Calculated properties

HfTa2NbN4 [P3m1], P3m1 order with 10% unlike pairs | DFT (LDA) (remark: doubtful: it includes the strain energy of another functional's geometry) | formation energy per atom: -1.66 eV per atom
TiCrNi2B2 [P-62m, hexagonal] | DFT-PBE | V/N: 9.9 Å³/atom
cubic rubidium trifluorocadmate [Pm-3m, cubic], +2.25% shear strain between [001] and [110] | HSE06@PBE | calculated E_g^dir: 6.904 eV
RuPdNi2Ge4 [Pm, monoclinic], -1.5% biaxial strain in the (001) plane | DFT-PBEsol | V/N: 14.0 Å³/atom
K2TiMoS6 [P4/mmm, tetragonal], at 6 GPa | DFT (r2SCAN) | V/N: 20.3 Å³/atom
manganese(IV) oxide (MnO2) [Fm-3m, cubic] | PET-OMat-S (machine-learned potential) | V/N: 9.7 Å³/atom [experiment: MnO2 (P42/mnm): volume = 9.25 Å³/atom (diffraction)]
K2MnVF8 [P2/c] | PBE+U | largest on-site spin moment: 3.860 Bohr magnetons
lead sulphide (PbS) [Cmcm, orthorhombic] | GW (G0W0@PBE) | calculated energy gap: 1.40 eV [experiment: PbS (NaCl type, Fm-3m): band gap = 0.42 eV (300 K, direct)]
TaVO5 [Pmn21, orthorhombic] | DFT (r2SCAN) | calculated energy gap: 1.92 eV
Ba2CuWO6 [P4/mmm, tetragonal], P4/mmm order with 67% unlike pairs | DFT-PBEsol (remark: doubtful) | electronic DOS in a window of about ±0.4 eV centered on the Fermi energy: 0.241 states/eV per atom | energy difference ΔE with respect to the Fm-3m ordered configuration: 44.86 meV per atom
W4SSe6Te [Cm, monoclinic], -1.5% biaxial strain in the (100) plane | optB88-vdW | calculated energy gap: 0.93 eV
CdHg2SeTe2 [P3m1, trigonal] | DFT-PBE | formation energy per atom: -0.29 eV per atom
bcc elemental chromium | DFT-PBE | V/N: 11.6 Å³/atom [experiment: volume = 11.99 Å³/atom (diffraction)]
Sr2PbTiO6 [P4mm, tetragonal], +4.5% shear strain between [110] and [001] | DFT-PBE (remark: doubtful: the result may have an error that comes from the set-up or the analysis) | maximum first-shell bond length around strontium: 2.965 Å
cubic gallium monophosphide | GW (G0W0@PBEsol) | calculated energy gap: 2.06 eV [experiment: band gap = 2.25 eV (zincblende, indirect)]
InBiS2 [P-6m2, hexagonal], at 3 GPa | r2SCAN+SOC (remark: doubtful) | electronic DOS in a window of about ±0.2 eV centered on the Fermi energy: 0.215 states/eV per atom
TaNbSi2C4 [P3m1, trigonal], P3m1 order with 40% unlike pairs | PET-OMat-S (machine-learned potential) | V/N: 12.5 Å³/atom
TiTaMo2 [Fm-3m, cubic] | revPBE | electronic DOS in a window of about ±0.2 eV centered on the Fermi energy: 1.256 states/eV per atom | Fermi velocity averaged over the Fermi surface: 4.744 10⁵ m/s
FeIrMn2 [Fm-3m], -0.5% uniaxial strain along [001] | MS2 | net spin moment: 1.76 μB per atom
Ti3MoN2 [Imm2, orthorhombic], -1% biaxial strain in the (001) plane | DFT-PBE | a: 4.126 Å | unit-cell parameter b: 4.148 Å | cell length c: 8.708 Å | volumetric mass density: 5.963 g/cc | nearest-neighbor distance averaged over all atoms: 2.039 Å | shortest Mo nearest-neighbour distance: 2.070 Å
Ti2MnOs [Fm-3m] | DFT-PBE | net spin moment: 0.12 μB per atom
dhcp aluminium [P63/mmc, hexagonal] | PET-OMAD-S (machine-learned potential) | V/N: 16.2 Å³/atom [experiment: Al (Fm-3m): volume = 16.41 Å³/atom (diffraction)]
Zr3Ge3N8 [Imm2, orthorhombic], +1% uniaxial strain along [001] | DFT-PBEsol (remark: doubtful) | hole eff. mass (directional harmonic avg.): 2.470 m_0
SnGeO4 [P-3m1, trigonal], -2% biaxial strain in the (0001) plane | hybrid DFT (HSE06) | calculated E_g^dir: 3.593 eV
germanium disulphide (GeS2) [P42/nmc, tetragonal], -1.5% biaxial strain in the (001) plane | HSE06@PBE | calculated energy gap: 2.29 eV [experiment: unstrained GeS2 (phase not stated): band gap = 3.4 eV]
MoSnO4 [Cmmm, orthorhombic], +1.2% shear strain between [010] and [100] | DFT-PBE | electronic DOS in a window of about ±0.4 eV centered on the Fermi energy: 0.406 states/eV per atom | largest on-site spin moment: 1.469 Bohr magnetons | elastic strain energy: 0.213 meV per atom | shear stress: 0.471 GPa
TiCrC2 [R-3m, rhombohedral] | PET-OMAD-S (machine-learned potential) | V/N: 8.9 Å³/atom
wurtzite InP [P63mc] | RPBE | calculated E_g^dir: 0.860 eV [experiment: InP (P63mc): band gap = 1.42 eV (nanostructure, 300 K, photoluminescence)]
InGa2SbAs2 [P3m1] | PET-OMat-S (machine-learned potential) | G_H: 27.91 GPa | E_VRH: 70.42 GPa | elastic modulus C11: 90.41 GPa | elastic modulus C12: 30.74 GPa | elastic modulus C13: 25.08 GPa | elastic modulus C33: 99.91 GPa
MgAgP [Pnma, orthorhombic] | revPBE+D3 | V/N: 17.6 Å³/atom
In2GaAlO6 [R3, rhombohedral], +4.5% biaxial strain in the (10-10) plane | DFT-PBEsol | cell length c: 14.37 Å | volumetric mass density: 6.122 g/cc | nearest-neighbor distance averaged over all atoms: 1.989 Å | shortest Al nearest-neighbour distance: 1.911 Å | maximum first-shell bond length around aluminum: 2.064 Å | lattice strain perpendicular to the (10-10) planes: -3.458 %
HfSSe, 2D sheet, +0.8% biaxial strain in its plane | HSE06@PBE | calculated energy gap: 1.70 eV